Calculated properties

SiSe2 (space group I-42d) was studied in r2SCAN, where its volume per atom equals 26 Å³ per atom. Experimentally, SiSe2 (Ibam) has a volume of 28.28 Å³/atom (diffraction).

Hf2AsN (space group P6_3/mmc) was studied in r2SCAN, where its volume per atom equals 15 Å³ per atom.